CoPd [P-6m2, #187]
functional: PBE
electronic DOS in a window of about ±0.2 eV centered on the Fermi energy: 1.086 states/eV per atom
Fermi-surface average of vF: 3.179 10⁵ m/s
spin polarization near EF: -74.86 %
maximum site-projected spin moment: 1.959 Bohr magnetons
orientationally averaged unscreened plasma frequency: 6.153 eV
intraband plasma frequency ωp (E ∥ ab): 6.291 eV
experiment: CoPd (alloy, Fm-3m): ordered moment 2 μB (for Co, neutron diffuse scattering)

TaHfCN [P4/mmm, #123]
functional: PBEsol
electronic DOS in a window of about ±0.2 eV centered on the Fermi energy: 0.313 states/eV per atom
Fermi-surface average of vF: 9.085 10⁵ m/s

Hg2AsI [R3m], +1.6% biaxial strain in the (0001) plane
functional: PBE
electronic DOS in a window of about ±0.2 eV centered on the Fermi energy: 0.079 states/eV per atom
E_strain: 3.961 meV/atom
average in-plane stress (tensile positive): 1.035 GPa

NbTeSe, sheet
functional: LDA
electronic DOS in a window of about ±0.2 eV centered on the Fermi energy: 1.023 states/eV per atom

rutile vanadium dioxide [P42/mnm, #136]
functional: PW91
electronic DOS in a window of about ±0.2 eV centered on the Fermi energy: 0.489 states/eV per atom
spin polarization near EF: 92.99 %
maximum site-projected spin moment: 0.917 Bohr magnetons

RuBiO3 [R3c, #161]
functional: WC
electronic DOS in a window of about ±0.2 eV centered on the Fermi energy: 0.706 states/eV per atom

Si2GeSn [P3m1]
functional: r²SCAN
electronic DOS in a window of about ±0.2 eV centered on the Fermi energy: 0.193 states/eV per atom

CuTi [P-6m2, #187]
functional: LDA (VWN)
electronic DOS in a window of about ±0.2 eV centered on the Fermi energy: 1.083 states/eV per atom
Fermi-surface average of vF: 2.890 10⁵ m/s

Al4NiCoIr2 [P4/mmm, #123]
functional: PBE
electronic DOS in a window of about ±0.2 eV centered on the Fermi energy: 0.386 states/eV per atom
spin polarization near EF: 25.18 %
maximum site-projected spin moment: 0.560 Bohr magnetons

Pt2AgZn [Pmmm], -2% biaxial strain in the (100) plane
functional: r²SCAN
electronic DOS in a window of about ±0.2 eV centered on the Fermi energy: 0.302 states/eV per atom
Fermi-surface average of vF: 8.724 10⁵ m/s
E_strain: 9.342 meV/atom
average in-plane stress (tensile positive): -4.999 GPa

FePt [R-3m, #166], +3% shear, axes [0001] and [1-100]
functional: PBE
electronic DOS in a window of about ±0.2 eV centered on the Fermi energy: 0.817 states/eV per atom
Fermi-surface average of vF: 4.250 10⁵ m/s
spin polarization near EF: -54.61 %
maximum site-projected spin moment: 2.933 Bohr magnetons
E_strain: 2.658 meV/atom
shear stress σs: 1.961 GPa
experiment: unstrained FePt (chemically ordered): ordered moment 2.8 μB (for Fe, neutron diffraction)

TaWSe4 [P-6m2], +1.5% uniaxial strain along [11-20], other dimensions held
functional: rev-vdW-DF2
electronic DOS in a window of about ±0.2 eV centered on the Fermi energy: 0.420 states/eV per atom

rock-salt ScBi [Fm-3m]
functional: LDA+SOC
electronic DOS in a window of about ±0.2 eV centered on the Fermi energy: 0.230 states/eV per atom
Fermi-surface average of vF: 5.747 10⁵ m/s

cubic Laves phase Co2Zr, FM spin arrangement
functional: WC
electronic DOS in a window of about ±0.2 eV centered on the Fermi energy: 1.308 states/eV per atom
maximum site-projected spin moment: 0.000 Bohr magnetons

In5PAs2Sb2 [R3m, #160]
functional: PBE
remark: doubtful
electronic DOS in a window of about ±0.2 eV centered on the Fermi energy: 0.041 states/eV per atom

NiCoB [Fmmm, #69]
functional: PBEsol
electronic DOS in a window of about ±0.2 eV centered on the Fermi energy: 0.810 states/eV per atom
spin polarization near EF: -17.32 %
maximum site-projected spin moment: 0.607 Bohr magnetons

LiNbO3-type manganese metastannate, -4.5% (0001) biaxial strain
functional: PBEsol
remark: doubtful
electronic DOS in a window of about ±0.2 eV centered on the Fermi energy: 0.132 states/eV per atom

alpha-cobalt [P63/mmc, #194]
functional: LDA
electronic DOS in a window of about ±0.2 eV centered on the Fermi energy: 0.823 states/eV per atom
Fermi-surface average of vF: 3.872 10⁵ m/s
spin polarization near EF: -63.11 %
maximum site-projected spin moment: 1.592 Bohr magnetons
experiment: ordered moment 1.71 μB (powder, for Co)

TiCuPbO4 [I4mm, #107]
functional: rev-vdW-DF2
electronic DOS in a window of about ±0.2 eV centered on the Fermi energy: 0.126 states/eV per atom

dhcp gold
functional: LDA (VWN)
electronic DOS in a window of about ±0.2 eV centered on the Fermi energy: 0.301 states/eV per atom

Mo2W [P-3m1, #164], +1% (0001) biaxial strain, out-of-plane dimension fixed
functional: SCAN
electronic DOS in a window of about ±0.2 eV centered on the Fermi energy: 0.504 states/eV per atom
Fermi-surface average of vF: 8.016 10⁵ m/s
E_strain: 6.182 meV/atom
average in-plane stress (tensile positive): 6.503 GPa

FePt4Ni3 [P4mm]
functional: PBEsol
electronic DOS in a window of about ±0.2 eV centered on the Fermi energy: 1.154 states/eV per atom
spin polarization near EF: -48.33 %
maximum site-projected spin moment: 3.052 Bohr magnetons

CuTiSn [P63mc]
functional: PBEsol
remark: doubtful
electronic DOS in a window of about ±0.2 eV centered on the Fermi energy: 0.554 states/eV per atom

Ti3NbC4 [Pmmm, #47], -2.4% (001) biaxial strain
functional: r2SCAN+rVV10
remark: doubtful: the k-mesh, or the interpolation on it, may be too coarse
electronic DOS in a window of about ±0.2 eV centered on the Fermi energy: 0.219 states/eV per atom